DFT results

Mg2Si [Fm-3m], +1% biaxial strain in the (111) plane by PBEsol (remark: without LO-TO splitting) => highest optical phonon frequency at Γ 284 1/cm [observed: unstrained Mg2Si (Fm-3m): highest zone-centre phonon 266.9 cm⁻¹ (300 K, infrared-active TO mode)]
ZnO [Pm-3n] by PBEsol (remark: without LO-TO splitting) => highest optical phonon frequency at Γ 644 1/cm [observed: ZnO (P63mc): highest zone-centre phonon 551.7 cm⁻¹ (single crystal, 10 K, inelastic neutron scattering)]
orthorhombic Zn2Li2RbCsO4 [C222], uniaxial [001] strain of +2% by r2SCAN (remark: without LO-TO splitting) => highest optical phonon frequency at Γ 557 1/cm
rhombohedral InZr2N [R3m] by r2SCAN (remark: without LO-TO splitting) => highest optical phonon frequency at Γ 499 1/cm
trigonal Sn2NiAuPd [P3m1], (10-10) plane strained biaxially by +0.5% by r2SCAN (remark: without LO-TO splitting) => highest optical phonon frequency at Γ 206 1/cm
Mg2HfTiO6 [R3] by PBEsol (remark: without LO-TO splitting) => highest optical phonon frequency at Γ 760 1/cm
trigonal Pt2Zr2Se7Te [P3m1], uniaxial [1-100] strain of +1.5% by rVV10 (remark: without LO-TO splitting) => highest optical phonon frequency at Γ 238 1/cm
cubic PbFeF6 [Fm-3m] by r2SCAN (remark: without LO-TO splitting) => highest optical phonon frequency at Γ 443 1/cm